Computed values

compound & space group & system & method & result & experiment \\
\hline
HgCd2S3 & P3m1 & on the lattice of HgZn2S3 & LDA & average electron effective mass 0.07 m0 & - \\
Pb2SnS3 (lead tin sulfide) & P-3m1 & - & PET-OMAD-S (machine-learned potential) & Voigt–Reuss–Hill shear modulus 25.35 GPa; VRH Young's modulus 65.58 GPa; second-order elastic constant C11 86.52 GPa; second-order elastic constant C12 27.68 GPa; second-order elastic constant C13 44.59 GPa; second-order elastic constant C33 68.99 GPa & - \\
L10 CuAu & P4/mmm & - & PBE & formation energy per atom -0.06 eV/atom & formation enthalpy -18 kJ/mol (at 320 K, by liquid tin solution calorimetry) \\
Ga3P2N & P3m1 & - & PBEsol & second-order elastic constant C44 50.01 GPa; Poisson's ratio (Voigt–Reuss–Hill average) 0.273; empirically estimated Vickers hardness 7.963 GPa; longitudinal wave speed cL in a polycrystal 6.051 km/s; polycrystalline transverse sound velocity 3.380 km/s; θD from the mean sound velocity 434.9 K & - \\